Calculated properties

PBEsol predicts that MgIn2ZrN4 [Pmm2] has a computed minimum direct band gap of 0.731 eV.

CAM-B3LYP predicts that ordered Mg0.25Cd0.75S [#121] has a computed minimum direct band gap of 5.293 eV.

r2SCAN predicts that Cu2GeSe3 [#9] (+3.6% shear, axes [100] and [010]) (remark: doubtful: the gap is so narrow that the bands may be crossed or inverted) has a computed minimum direct band gap of 0.105 eV. Experimentally, unstrained Cu2GeSe3 (Cc) has a band gap of 0.81 eV (300 K, optical absorption edge).

PBEsol predicts that Mg6Zn3HgS2Te8 [#8] has a computed minimum direct band gap of 0.539 eV.

r2SCAN+rVV10 gives Be2BO3H [R-3c] (-1.5% biaxial strain in the (0001) plane) a computed minimum direct band gap of 6.656 eV.

r2SCAN+D3(BJ) gives SeOCl2 [#11] a computed minimum direct band gap of 3.532 eV.

rev-vdW-DF2 gives Mg2Al2S3Te2 [#164] a computed minimum direct band gap of 2.642 eV.

PBEsol predicts that PbHg2MgTe4 (lead mercury magnesium telluride) [#160] has a computed minimum direct band gap of 0.233 eV.

TPSSh predicts that intermetallic Rb2KAu3Bi2 [#166] (+1.5% shear, axes [0001] and [11-20]) has a computed minimum direct band gap of 1.603 eV.

HSE06 gives ZnGa2O4 (zinc gallium oxide) [#63] a computed minimum direct band gap of 3.829 eV and a median optical transition energy E_med of 11.27 eV.

r2SCAN predicts that Mg2Cd4Se5S [#1] (same cell size and shape as Mg2Hg4Se5S) has a computed minimum direct band gap of 1.686 eV.

r2SCAN0 predicts that Cd3Hg2Se5 [Imm2] has a computed minimum direct band gap of 1.541 eV.

GW (G₀W₀@r2SCAN) gives CaZnSeTe [#160] a computed minimum direct band gap of 1.461 eV.

evGW@r2SCAN gives LiAgCrO4 (lithium silver chromium oxide) [#82] (+1.2% [001] uniaxial strain) a computed minimum direct band gap of 5.665 eV and a median optical transition energy E_med of 9.633 eV.

PBEsol predicts that NaCl (sodium chloride) [#160] (+1.5% biaxial strain parallel to (11-20)) has a computed minimum direct band gap of 4.800 eV. When unstrained NaCl (Fm-3m) is measured, the band gap is 8.6 eV (298 K).

HSE06+D3 gives CB4Cl6O [R3m] (+3% shear strain between [11-20] and [0001]) a computed minimum direct band gap of 5.464 eV, an energy difference ΔE with respect to the unstrained lattice of 0.152 meV per atom and a shear component of the stress tensor of 0.070 GPa.

HSE06 predicts that MgSnSSe [#186] has a computed minimum direct band gap of 2.400 eV and a median optical transition energy E_med of 5.123 eV.

HSE06 gives NaH [P63/mmc] a computed minimum direct band gap of 5.117 eV.

WC gives Zn2SnSiAs4 [#82] a computed minimum direct band gap of 0.459 eV.

HSE06 predicts that NaSrRhF6 (sodium strontium rhodium fluoride) [#149] (+2.4% biaxial strain parallel to (0001)) has a computed minimum direct band gap of 4.648 eV, an energy difference ΔE with respect to the unstrained lattice of 3.293 meV per atom and an average in-plane stress (tensile positive) of 1.604 GPa.

GW (G₀W₀@PBEsol) predicts that GeSi5 [#156] has a computed minimum direct band gap of 1.391 eV.

evGW0@r2SCAN predicts that S [Pnnm] (+2.4% biaxial strain in the (010) plane, other dimensions held) has a computed minimum direct band gap of 4.142 eV.

HSE06 gives CsIrS2 (cesium iridium sulfide) [#160] a computed minimum direct band gap of 2.486 eV, a mh* (harmonic average over directions) of 0.867 m_0, a Voigt–Reuss–Hill shear modulus of 42.82 GPa, a Young's modulus (Voigt–Reuss–Hill average) of 108.2 GPa, a second-order elastic constant C11 of 169.2 GPa and a second-order elastic constant C12 of 53.79 GPa.

r2SCAN+D3(BJ) predicts that beta-InSe (initial symmetry P63/mmc) has a computed minimum direct band gap of 0.876 eV. As measured, it has a band gap of 1.34 eV (as the energy of the lowest free exciton, at 17 K, by optical absorption, on a single crystal).